Computed values

## Cu-Mn-In compound Cu$_{2}$MnIn (Fm$\bar{3}$m)
PET-OMat-S (machine-learned potential) results
volume: 14.8 Å³/atom
expt.: volume = 14.80 Å³/atom (diffraction)

## MoWGe$_{2}$Si$_{2}$ (Aem2), m/n superlattice, m = 2, n = 2
MACE-MPA-0 (machine-learned potential) results
shear modulus (Hill average): 146.9 GPa
Young's modulus (Hill average): 354.4 GPa

## Sb$_{2}$SeTe$_{2}$, sheet, two monolayers stacked with a 180° twist, tellurium above antimony
MACE-MPA-0+D3(BJ) (machine-learned potential) results
binding energy of the two layers: 0.457 J/m²

## Fe2Sb2PS (Pm)
PBEsol results
volume: 16.0 Å³/atom

## InGaSeTe, sheet, 2L, θ = 0°, Se-over-hollow registry
PBE+D4 results
remark: doubtful
electron affinity: 3.74 eV

## Y$_{2}$TaNbO$_{8}$ (yttrium tantalum niobium oxide) (P2), m/n superlattice, m = 1, n = 1
PBE results
hole mass (harmonic mean over directions): 1.814 m_e

## Co-Ir compound CoIr (P$\bar{3}$m1), m/n superlattice, m = 3, n = 3
PBE results
density: 16.01 g/cm³
mean distance to the nearest neighbour: 2.553 Å
lattice constant a: 2.674 Å
lattice constant c: 12.62 Å
mean distance from Ir to its 12 nearest neighbours: 2.687 Å
mean distance from Co to its 12 nearest neighbours: 2.597 Å

## Ge2NbSiC2Sn2 (P3m1), 1 + 1 superlattice
PET-MAD-S 1.6 (machine-learned potential) results
elastic constant C44: 31.72 GPa

## TiTaSiGe (Pmm2)
PBE results
density of states within about 0.4 eV of the Fermi level: 0.510 states/eV per atom

## La-Ce-Cu-Sn compound LaCeCu$_{2}$Sn$_{2}$ (P$\bar{3}$m1), m/n superlattice, m = 1, n = 1
PBEsol results
formation energy: -0.52 eV/atom

## Co-Rh-Ni-Cu compound CoRhNi$_{2}$Cu$_{2}$ (P3m1), m/n superlattice, m = 1, n = 1
PBE results
net magnetic moment: 0.54 μB/atom

## ordered SrSe$_{0.5}$S$_{0.5}$ (P4/nmm), m/n superlattice, m = 4, n = 4
PET-MAD-S 1.6+D3(BJ) (machine-learned potential) results
volume: 28.7 Å³/atom

## ZrS2, sheet, two layers, turned 180°, S over S
rev-vdW-DF2 results
ionization energy: 6.54 eV

## SnGeSi$_{2}$O$_{8}$ (Pm), m/n superlattice, m = 1, n = 1
PBEsol results
formation energy: -2.16 eV/atom

## M'-type yttrium tantalate
PBEsol results
mean distance from Ta to its 6 nearest neighbours: 2.018 Å

## PtPdTe2SeS (Pm), 1 + 1 superlattice
PBE+D3(BJ) results
volume: 20.8 Å³/atom